| crystal | space group | system | functional | remark | mean atomic volume [Å^3/atom] | observed |
|---|---|---|---|---|---|---|
| InGa2BAs4 | R3m | -0.8% biaxial strain in the (0001) plane | HSE06 | - | 22 | - |
| RbFeTe2 | C2/c, No. 15 | - | GAM | - | 39 | - |
| In (indium) | I4/mmm, No. 139 | [001] axis strained uniaxially by -1% | PET-OMat-S (machine-learned potential) | - | 27 | unstrained In (I4/mmm): volume = 26.02 Å³/atom (diffraction) |
| Cs2GeCl5Br | I4mm | -0.8% uniaxial strain along [110] | PBEsol+D3 | - | 28 | - |
| AgRhF4 | Cmmm | - | optB88-vdW | - | 15 | - |
| Y6SnSiC2 | Fm-3m, No. 225 | - | LAK | - | 23 | - |
| LuAgOS | Cmme, No. 67 | - | r²SCAN | - | 17 | - |
| Ga5N3As2 | R3m, No. 160 | under biaxial strain of +2% in the (10-10) plane | r²SCAN | - | 16 | - |
| CaMg3 | Fm-3m, No. 225 | - | PET-OMAD-S (machine-learned potential) | - | 25 | - |
| HfIr | P4/mmm, No. 123 | - | SevenNet-l3i5 (machine-learned potential) | - | 18 | - |
| GeGaSbS | P3m1 | - | HSE06+D3(BJ) | - | 25 | - |
| TiRu7 | Fmm2, No. 42 | - | r²SCAN+D3(BJ) | - | 14 | - |
| Si4C3Ge | P-43m, No. 215 | - | r²SCAN | - | 13 | - |
| BaZnIn | C2/m, No. 12 | - | PET-OMAD-S (machine-learned potential) | - | 28 | - |
| ZnGaPO | Pca21, No. 29 | - | MACE-MPA-0 (machine-learned potential) | - | 16 | - |
| VPt | P4/nmm, No. 129 | - | OFR2 | - | 14 | VPt (P4/mmm): volume = 14.08 Å³/atom (diffraction) |
| Sc3Bi2 | R-3m, No. 166 | - | r²SCAN+rVV10 | - | 27 | - |
| NbMo2Si6 | C222, No. 21 | - | r²SCAN | - | 14 | - |
| Cs2MoOBr5 | I4mm, No. 107 | under biaxial strain of +3% in the (001) plane | CHGNet 0.3.0 (machine-learned potential) | - | 38 | - |
| K2AuBr2Cl2 | Cmmm, No. 65 | under biaxial strain of -1.5% in the (001) plane | vdW-DF3-opt1 | - | 29 | - |
| In4P2NSb | Pmm2, No. 25 | - | PBEsol | - | 24 | - |
| MoVTe4 | P-6m2, No. 187 | - | rVV10 | - | 27 | - |
| NaAgF6 | R-3, No. 148 | [1-100] axis strained uniaxially by -1% | r²SCAN | doubtful: two programs disagree under PBEsol | 14 | - |
| bronze-phase titanium dioxide | - | [010] axis strained uniaxially by -0.5% | r²SCAN | - | 12 | unstrained TiO2 (P42/mnm): volume = 10.41 Å³/atom (diffraction) |